Computed values

We ran LAK on Cu3Al2S6 (R3) (remark: doubtful: it includes the strain energy of another functional's geometry) and found that its energy of formation is -0.75 eV/atom.
When ordered Mg0.5Cd0.5Se (R3m, no. 160) (using the MgZnSe2 cell parameters) is calculated with LDA (remark: without LO-TO splitting), the top optical phonon is 339 cm-1.
We ran r2SCAN on MnFe (P4/mmm, no. 123) (-4.5% (100) biaxial strain, out-of-plane dimension fixed) (remark: doubtful) and found that its theoretical band gap is 0.00 eV.
When ordered Sn0.5Si0.5O2 (C2/m, no. 12) is calculated with SevenNet-0 (machine-learned potential), the volume is 20.0 Å³/atom.
We ran PBE+U on TmCrO3 (Pnma, no. 62) and found that its energy of formation is -3.25 eV/atom.
We ran PBEsol on VO2 (I4/mmm, no. 139) (+1% (100) biaxial strain, out-of-plane dimension fixed) and found that its density of states within about 0.4 eV of the Fermi level is 0.513 states/eV per atom, its spin polarisation near the Fermi level is 48.52 %, its largest spin moment on one atom is 0.726 μB, its energy relative to the unstrained cell is 2.529 meV/atom and its mean in-plane stress, positive in tension is 1.853 GPa.
When AuTa (P4/mmm, no. 123) is calculated with LDA, the density of states within about 0.2 eV of the Fermi level is 0.673 states/eV per atom and the mean Fermi velocity is 6.205 10⁵ m/s.
Experiment gives unstrained Sb2Te3 (rhombohedral, R-3m) a highest zone-centre phonon of 165 cm⁻¹ (Raman spectroscopy). We ran PBE+D3(BJ) on Sb2Te3 (R-3m, no. 166) ((0001) in-plane biaxial strain of +1.5%) (remark: without LO-TO splitting) and found that its top optical phonon is 162 cm-1.
When Si6C5Ge (Cm, no. 8) (-1.6% axial strain in the [001] direction) is calculated with CHGNet 0.3.0 (machine-learned potential), the energy relative to the unstrained cell is 1.460 meV/atom and the uniaxial stress, positive in tension is -2.457 GPa.
When Na2NbSbO6 (R-3, no. 148) is calculated with AM05, the mean electron mass is 0.45 m_e.
We ran LDA on ordered MoS1.5Te0.5 (Imm2, no. 44) (-1.6% axial strain in the [100] direction) (remark: doubtful: the gap is so narrow that the bands may be inverted) and found that its hole mass (harmonic mean over directions) is 1.331 m_e.
When a sheet of Ti2S3Se (on the lattice of Mo2S3Se) is calculated with PBE (remark: doubtful), the density of states within about 0.2 eV of the Fermi level is 0.208 states/eV per atom.
When ordered Sc0.75Ga0.25N (Pmmm, no. 47) is calculated with r2SCAN, the elastic Debye temperature is 804.9 K.
We ran LDA on Cs2LiScCl6 (R-3m) and found that its energy of formation is -2.31 eV/atom.
Experiment gives Au (Fm-3m) a volume of 16.96 Å³/atom (diffraction). We ran revPBE on Au (Im-3m) and found that its volume is 18.2 Å³/atom.
When Sn6S5Se (Amm2, no. 38) is calculated with rev-vdW-DF2, the lattice constant a is 12.40 Å, the lattice constant b is 4.113 Å, the lattice constant c is 11.57 Å, the density is 5.355 g/cm³ and the mean distance to the nearest neighbour is 2.628 Å.
When SrInVO4 (I4mm, no. 107) is calculated with CHGNet 0.3.0 (machine-learned potential) (remark: without LO-TO splitting), the top optical phonon is 463 cm-1.
When vacancy-ordered double perovskite Rb2WCl6 (Fm-3m, no. 225) ((111) in-plane biaxial strain of -3%) is calculated with PBEsol, the density of states within about 0.2 eV of the Fermi level is 1.064 states/eV per atom, the energy relative to the unstrained cell is 7.020 meV/atom and the mean in-plane stress, positive in tension is -1.336 GPa.
When Zr5C2N3 (C2/m) is calculated with r2SCAN, the mean distance from the Zr site to its 6 nearest neighbours is 2.320 Å.
When K2NaGaAs2 (Ibam, no. 72) ((001) in-plane biaxial strain of -2%) is calculated with PBEsol (remark: doubtful), the mean electronic relative permittivity is 7.736 and the long-wavelength refractive index (mean over directions) is 2.781.
When ordered Cs0.5K0.25Li0.25Cl (P4mm, no. 99) is calculated with PBEsol, the volume is 34.4 Å³/atom.
When ordered MgS0.8Te0.2 (R3m, no. 160) is calculated with PET-MAD-S 1.6 (machine-learned potential), the elastic constant C44 is 17.33 GPa, the Poisson's ratio (Hill average) is 0.335, the longitudinal speed of sound in a polycrystal is 5.540 km/s, the transverse speed of sound in a polycrystal is 2.763 km/s and the elastic Debye temperature is 317.3 K.
We ran vdW-DF-C09 on MoCrS2Se2 (P3m1, no. 156) ((0001) in-plane biaxial strain of -2.4%) and found that its theoretical band gap is 0.38 eV.
When CrNbO4 (Pmn21) is calculated with r2SCAN, the largest spin moment on one atom is 2.283 μB.